Task: estimate the AM05 result for orthorhombic SnSi3 (Cmcm) (ε_biax = -1.5% in the (100) plane).
Answer: density of states within about 0.2 eV of the Fermi level 0.209 states/eV per atom and mean in-plane stress, positive in tension -1.685 GPa

Q: What does r2SCAN+SOC give for monoclinic Y2PdSn3 (Cm)?
A: The density of states within about 0.2 eV of the Fermi level is 0.559 states/eV per atom.

Q: What does DFT-r2SCAN give for rhombohedral In3Ga2N4As (R3m) (ε_[0001] = +2.25%, uniaxial)?
A: The density of states within about 0.2 eV of the Fermi level is 0.052 states/eV per atom, the energy relative to the unstrained cell is 4.969 meV/atom and the uniaxial stress, positive in tension is 4.531 GPa.

Q: What does SCAN give for alpha-titanium (P63/mmc) (sheared by +4.5% between the [11-20] and [1-100] axes)?
A: The density of states within about 0.2 eV of the Fermi level is 1.026 states/eV per atom, the mean Fermi velocity is 2.976 10⁵ m/s, the energy relative to the unstrained cell is 5.571 meV/atom and the shear stress is 2.027 GPa.

Q: What does r2SCAN+rVV10 give for tetragonal CaRu2P2 (I4/mmm)?
A: The density of states within about 0.2 eV of the Fermi level is 0.257 states/eV per atom.

In experiments on CoFe0.5Al0.5 (Pm-3m), the ordered moment is 2.68 μB (film, 10 nm, for Fe, 300 K, XMCD sum rules).
Task: estimate the DFT-HSE06 result for cubic Co2FeAl (Fm-3m) (-3.6% [001] uniaxial strain, lateral dimensions fixed).
Answer: density of states within about 0.2 eV of the Fermi level 0.176 states/eV per atom, spin polarisation near the Fermi level 59.24 %, largest spin moment on one atom 3.151 μB, energy relative to the unstrained cell 12.89 meV/atom and uniaxial stress, positive in tension -11.31 GPa

Task: estimate the DFT (LDA) result for hexagonal Cu6ZnAl (P-6m2).
Answer: density of states within about 0.2 eV of the Fermi level 0.319 states/eV per atom

Q: What does r2SCAN+SOC give for cubic Sc4Sb3Se (Pm-3m)?
A: The density of states within about 0.2 eV of the Fermi level is 0.291 states/eV per atom.

Q: What does DFT-HSE06 give for cubic ScZrZn2 (Fm-3m)?
A: The density of states within about 0.2 eV of the Fermi level is 0.602 states/eV per atom, the mean Fermi velocity is 3.546 10⁵ m/s, the shear modulus (Hill average) is 53.49 GPa, the Young's modulus (Hill average) is 134.8 GPa, the elastic constant C11 is 129.6 GPa and the elastic constant C12 is 75.94 GPa.

Q: What does WC give for Sr2Zn3Al5 (P-4m2) (remark: doubtful)?
A: The density of states within about 0.2 eV of the Fermi level is 0.313 states/eV per atom.

Task: estimate the DFT-PBEsol result for hexagonal YAg2Al3 (P6/mmm).
Answer: density of states within about 0.2 eV of the Fermi level 0.257 states/eV per atom, shear modulus (Hill average) 61.85 GPa, Young's modulus (Hill average) 153.7 GPa, elastic constant C11 173.2 GPa, elastic constant C12 52.39 GPa and elastic constant C13 60.84 GPa

Task: estimate the DFT-r2SCAN result for orthorhombic Mo2RhCo (Pmmm) (+3.6% [001] uniaxial strain, lateral dimensions fixed).
Answer: density of states within about 0.2 eV of the Fermi level 0.610 states/eV per atom, mean Fermi velocity 4.712 10⁵ m/s, energy relative to the unstrained cell 26.82 meV/atom and uniaxial stress, positive in tension 16.46 GPa

Q: What does revTPSS give for cubic Ta3Mo5 (Im-3m)?
A: The density of states within about 0.2 eV of the Fermi level is 0.508 states/eV per atom.

Q: What does DFT (LDA) give for rhombohedral MoPd3 (R-3m)?
A: The density of states within about 0.2 eV of the Fermi level is 1.030 states/eV per atom and the mean Fermi velocity is 3.902 10⁵ m/s.

Q: What does DFT-PBEsol give for TaMoRuPt (Pmmm)?
A: The density of states within about 0.2 eV of the Fermi level is 0.730 states/eV per atom, the mean Fermi velocity is 5.698 10⁵ m/s, the shear modulus (Hill average) is 138.9 GPa, the Young's modulus (Hill average) is 359.6 GPa, the Poisson's ratio (Hill average) is 0.294 and the longitudinal speed of sound in a polycrystal is 5.501 km/s.

Q: What does DFT-r2SCAN give for tetragonal HgSn4SeTe4 (I4mm) (same cell size and shape as PbSn4SeTe4) (remark: doubtful)?
A: The density of states within about 0.2 eV of the Fermi level is 0.271 states/eV per atom.

Q: What does DFT-r2SCAN give for orthorhombic cobalt monosilicide (CoSi) (Pnma) (+1% [010] uniaxial strain, lateral dimensions fixed)?
A: The density of states within about 0.2 eV of the Fermi level is 0.497 states/eV per atom.

Task: estimate the optB88-vdW result for TaMoW2 (Fm-3m) (on the lattice of TaNbW2).
Answer: density of states within about 0.2 eV of the Fermi level 0.412 states/eV per atom and mean Fermi velocity 7.425 10⁵ m/s

Q: What does DFT-r2SCAN give for cubic MnRh2Ga (Fm-3m) (+1.5% [001] uniaxial strain, lateral dimensions fixed)?
A: The density of states within about 0.2 eV of the Fermi level is 0.580 states/eV per atom, the mean Fermi velocity is 3.297 10⁵ m/s, the spin polarisation near the Fermi level is 59.73 %, the largest spin moment on one atom is 3.888 μB, the energy relative to the unstrained cell is 2.579 meV/atom and the uniaxial stress, positive in tension is 4.023 GPa.

Q: What does DFT (LDA) give for ZrTiSi2 (Pmn21)?
A: The density of states within about 0.2 eV of the Fermi level is 0.312 states/eV per atom.

Q: What does rVV10 give for monoclinic Pt3TeS2Se3 (Cm)?
A: The density of states within about 0.2 eV of the Fermi level is 0.224 states/eV per atom, the shear modulus (Hill average) is 29.96 GPa, the Young's modulus (Hill average) is 75.02 GPa and the Poisson's ratio (Hill average) is 0.252.

Task: estimate the DFT-HSE06 result for Sc5Rh (C2/m).
Answer: density of states within about 0.2 eV of the Fermi level 0.884 states/eV per atom

Q: What does PBEsol+SOC give for tetragonal RuPt3 (P4/mmm)?
A: The density of states within about 0.2 eV of the Fermi level is 1.247 states/eV per atom and the mean Fermi velocity is 3.343 10⁵ m/s.

Q: What does DFT-PBEsol give for ZrMoN2 (Amm2)?
A: The density of states within about 0.2 eV of the Fermi level is 0.287 states/eV per atom, the shear modulus (Hill average) is 183.6 GPa, the Young's modulus (Hill average) is 457.4 GPa, the Poisson's ratio (Hill average) is 0.246, the longitudinal speed of sound in a polycrystal is 8.153 km/s and the transverse speed of sound in a polycrystal is 4.734 km/s.

Task: estimate the optB88-vdW result for orthorhombic ZrNbWPd (Immm).
Answer: density of states within about 0.2 eV of the Fermi level 0.778 states/eV per atom

Q: What does DFT-PBEsol give for cubic LiMoOsAl (F-43m) (ε_biax = +1.2% in the (001) plane)?
A: The density of states within about 0.2 eV of the Fermi level is 0.131 states/eV per atom, the energy relative to the unstrained cell is 3.241 meV/atom and the mean in-plane stress, positive in tension is 3.172 GPa.

Task: estimate the DFT-PBEsol result for NiAs-type IrSn.
Answer: density of states within about 0.2 eV of the Fermi level 0.393 states/eV per atom, mean Fermi velocity 7.956 10⁵ m/s, shear modulus (Hill average) 59.54 GPa, Young's modulus (Hill average) 160.4 GPa, elastic constant C11 209.0 GPa and elastic constant C12 149.8 GPa

Q: What does OFR2 give for rhombohedral BaHfP2 (R-3m)?
A: The density of states within about 0.2 eV of the Fermi level is 0.159 states/eV per atom and the mean Fermi velocity is 5.148 10⁵ m/s.

Q: What does rev-vdW-DF2 give for tetragonal ScNbMn2 (P4/mmm)?
A: The density of states within about 0.2 eV of the Fermi level is 1.120 states/eV per atom, the mean Fermi velocity is 2.936 10⁵ m/s, the spin polarisation near the Fermi level is -63.38 % and the largest spin moment on one atom is 0.863 μB.

Task: estimate the DFT-HSE06 result for tetragonal LaPdGa2Si (I4mm).
Answer: density of states within about 0.2 eV of the Fermi level 0.243 states/eV per atom

Task: estimate the r2SCAN+SOC result for rhombohedral Ti2TaMo2 (R-3m).
Answer: density of states within about 0.2 eV of the Fermi level 1.090 states/eV per atom

Task: estimate the LDA (VWN) result for tetragonal Y3Co2Ga (P4/mmm) (-2.25% (001) biaxial strain, out-of-plane dimension fixed).
Answer: density of states within about 0.2 eV of the Fermi level 0.667 states/eV per atom, spin polarisation near the Fermi level 2.66 % and largest spin moment on one atom 0.500 μB